DFT results

Formula & Space group & System & Method & Remark & Result & experiment \\
\hline
Mo1 Nb1 W3(010) surface & No. 42 & t_film = 9.0 Å & r2SCAN & - & mean distance to the nearest neighbour 2.698 Å; distance between the film's outermost nuclei 6.885 Å; shortest distance between two atoms 2.667 Å & - \\
S1 Se1 Sn1 & No. 24 & As_{Se}, doped with 10% arsenic & r2SCAN & - & net spin moment of the cell 1 μB; largest spin moment on one atom 0.528 μB & - \\
ScZr5Ru4 & P4/mmm & - & HSE06 & doubtful: it includes the strain energy of another functional's geometry & formation energy -0.6 eV per atom & - \\
potassium tantalate & No. 221 & Pd_{Ta}, on 1 of 7 sublattice sites & HSE06 & doubtful: the moment doesn't fit the electron count, so bands are partly filled on this k-mesh & calculated widest gap near the Fermi level 2.917 eV; calculated gap between filled and empty levels 0.000 eV; net spin moment of the cell 0.507 μB; largest spin moment on one atom 0.031 μB & undoped KTaO3 (Pm-3m): band gap 3.5 eV (powder, diffuse reflectance) \\
D019 Ni3Sn(10-10) surface & - & t_film = 4.5 Å & r2SCAN & - & density of states within about 0.2 eV of the Fermi level 1.637 states/eV per atom & - \\
rock-salt hafnium carbide & No. 225 & Sb_{Hf}, on 1 of 16 sublattice sites & PET-OMat-S (machine-learned potential) & - & substitution energy 6.4 eV & - \\
ordered Cd0.8Zn0.2Se(11-20) surface & No. 160 & t_film = 4.2 Å & HSE06 & - & electron affinity 3.5 eV & - \\
1T-TaS2 & P-3m1 & - & optB88-vdW & - & density of states within about 0.4 eV of the Fermi level 0.470 states/eV per atom & - \\
Y2VIr3 & R-3m & W substituting for V, 1 in 4 & r2SCAN & - & substitution energy 0.7 eV & - \\
Tb2Co2Al & Immm & - & PBEsol & - & lattice constant a 4.032 Å; lattice constant b 5.353 Å; lattice constant c 7.997 Å; density 8.904 g/cm³; mean distance to the nearest neighbour 2.591 Å; shortest distance between two atoms 2.460 Å & - \\
Pd8 Sb2 Sn1 & No. 12 & - & HSE06 & - & density of states within about 0.4 eV of the Fermi level 0.299 states/eV per atom & - \\
As1 Au1 Ca1(11-20) surface & No. 187 & t_film = 6.5 Å & rev-vdW-DF2 & doubtful: it includes the strain energy of another functional's geometry & surface energy 0.9 J/m² & - \\
Ge1 Ni1 Sr2 & No. 160 & Si_{Ge}, on 1 of 7 sublattice sites & PBEsol & - & substitution energy 0.1 eV & - \\
Ag2Cr2SnS6 & C2/m & (110) surface, 10.3 Å film & PBEsol+DMFT & - & largest lasting moment of a d shell in the paramagnet 3.092 μB; largest instantaneous moment of a d shell 3.312 μB & - \\
y-yttrium disilicate & - & Sc_{Y}, on 1 of 8 sublattice sites & HSE06 & - & lattice constant a 5.029 Å; lattice constant b 8.009 Å; lattice constant c 7.312 Å; mean distance from the doped site to its 7 nearest neighbours 2.265 Å; change in volume per atom -1.725 % & - \\
Mg2 N2 Zn1 & No. 12 & neutral Mg_{Zn}, relative to the pure elements, supercell of 40 atoms & r²SCAN+rVV10 & - & formation energy -0.9 eV & - \\